compound  symmetry  case  method  remark  result  experiment
MoTa7  P4/mmm  -  SevenNet-0 (machine-learned potential)  without LO-TO splitting  highest zone-center phonon frequency 123 cm-1  -
ordered MnSn0.5Ge0.5  I4mm  (001) plane strained biaxially by +2%  DFT-r2SCAN  -  lattice constant a 2.933 Å; lattice constant c 14.20 Å; density 8.185 g/cm³; mean distance to the nearest neighbour 2.525 Å; shortest distance from Mn to its first shell of neighbours 2.471 Å; longest distance from Mn to its first shell of neighbours 2.933 Å  -
Ti5C6  Cmmm  -  MACE-MPA-0 (machine-learned potential)  -  volume 9.9 Å³/atom  -
InNaSe2  R-3m  -  DFT-PBEsol  without LO-TO splitting  highest zone-center phonon frequency 201 cm-1  -
CdRh7  Fm-3m  -  WC  -  volume 14.2 Å³/atom  -
WC-type niobium mononitride  -  -  rMS-RPBEl  -  volume 10.9 Å³/atom  volume 10.44 Å³/atom (diffraction)
cobalt monoboride (CoB)  I41/amd  (001) plane strained biaxially by +0.5%  DFT-PBEsol  doubtful: the average over energy may be far from the value at the Fermi level itself, and can even change the other way  density of states within about 0.2 eV of the Fermi level 0.716 states/eV per atom  -
PtCo4Mn3  P-4m2  -  SevenNet-0 (machine-learned potential)  -  bulk modulus 123 GPa  -
MoLi2S4  I-42m  -  r2SCAN+rVV10  -  volume 23.7 Å³/atom  -
Hf2FeCo3  P63/mmc  -  DFT-PBEsol  -  density of states within about 0.4 eV of the Fermi level 1.230 states/eV per atom; spin polarisation near the Fermi level -12.86 %; largest spin moment on one atom 1.236 μB  -
Ge3Cl8  F-43c  at 4 GPa  rVV10  -  mean electron effective mass 0.86 m_e  -
MoBa3Se6  C2/m  -  DFT-PBEsol  doubtful  refractive index at 589 nm 2.053  -
BiTeS  C2/m  (001) plane strained biaxially by +2%  DFT-PBEsol  -  calculated band gap 0.00 eV  -
HgKBr3  Pm-3m  -  HSE12s  -  density of states within about 0.2 eV of the Fermi level 0.084 states/eV per atom; shear modulus (Hill average) 9.33 GPa; Young's modulus (Hill average) 25.20 GPa; elastic constant C11 46.08 GPa; elastic constant C12 18.97 GPa; elastic constant C44 7.24 GPa  -
In7P4As3  R3m  -  DFT-r2SCAN  -  volume 26.9 Å³/atom  -
Zn2CuMgSe4  I-42m  -  DFT (LDA)  -  calculated band gap 0.00 eV  -
InPt2Y2  P4/mbm  (001)-plane biaxial strain: +3%, cell clamped out of plane  HSE12s+SOC  -  calculated band gap 0.00 eV  -
Ga5Al3Sb8  Amm2  -  PET-OMAD-S (machine-learned potential)  without LO-TO splitting  highest zone-center phonon frequency 322 cm-1  -
CdAg2Br2I2  P1  -  GFN1-xTB (tight binding)  without LO-TO splitting  highest zone-center phonon frequency 168 cm-1  -
ordered Sb2Se2Te0.5S0.5  C2/m  -  DFT-HSE06  -  calculated band gap 0.31 eV  -
LaCuOSe  P4/nmm  -  DD-r2SCANH  -  calculated band gap 2.91 eV  band gap 2.8 eV (powder, diffuse reflectance absorption edge)
Co2Pd2Cu3  Imm2  on the lattice of Co2Pd2Ni3  DFT-r2SCAN  -  density of states within about 0.2 eV of the Fermi level 0.656 states/eV per atom; spin polarisation near the Fermi level -57.05 %; largest spin moment on one atom 2.063 μB  -
ferrous sulfide (FeS)  P-6m2  -  DFT-r2SCAN  not the ground state  density of states within about 0.2 eV of the Fermi level 0.417 states/eV per atom; mean Fermi velocity 2.514 10⁵ m/s; spin polarisation near the Fermi level -12.69 %; largest spin moment on one atom 3.500 μB  FeS (hexagonal): ordered moment 4 μB (for Fe, neutron diffraction)
C6H10S2  P21/c  (001) plane strained biaxially by -0.75%  r2SCAN+rVV10  -  hole mass (harmonic mean over directions) 1.370 m_e  -